First-principles data

DFT (LDA) run on CeIr3 (#166) finished: E_form = -0.5 eV atom⁻¹
DFT (r2SCAN) run on La4CrWO12 (Amm2) (remark: doubtful: it includes the strain energy of another functional's geometry) finished: E_form = -3.1 eV atom⁻¹
revPBE run on K2PdBr4 (P4/mmm) finished: E_form = -1.3 eV atom⁻¹; vs measured: formation enthalpy -938.1 kJ/mol (298 K)
DFT (r2SCAN) run on Lu2ScTaO7 (#40) (remark: doubtful: it includes the strain energy of another functional's geometry) finished: E_form = -3.7 eV atom⁻¹
DFT (LDA) run on Mg4ZnO5 (#71) (remark: doubtful: it includes the strain energy of another functional's geometry) finished: E_form = -2.6 eV atom⁻¹
PET-OMAD-S (machine-learned potential) run on HfInC2 (#10) finished: E_form = 0.4 eV atom⁻¹
PET-OMat-S (machine-learned potential) run on ZrPtSi2 (Pmn21) finished: E_form = -0.7 eV atom⁻¹
DFT (PBEsol) run on Fe3Pt2Pd3Ni4 (#10) finished: E_form = -0.1 eV atom⁻¹
DFT (r2SCAN) run on YFe2Si2 (#139) (remark: doubtful: it includes the strain energy of another functional's geometry) finished: E_form = -0.5 eV atom⁻¹
DFT (PBEsol) run on sodium niobate (#15) finished: E_form = -2.5 eV atom⁻¹; vs measured: NaNbO3 (orthorhombic perovskite, Pbcm): formation enthalpy -1299 kJ/mol, or -2.692 eV/atom (powder, 298 K, oxide melt solution calorimetry with thermochemical cycle)
DFT (PBEsol) run on CsRbBa2I6 (Pmn21) finished: E_form = -1.9 eV atom⁻¹
PBE+D3 run on AuCd (#187) (remark: doubtful: it includes the strain energy of another functional's geometry) finished: E_form = -0.2 eV atom⁻¹; vs measured: AuCd (phase not stated): formation enthalpy -9.28 kcal/mol (298.15 K)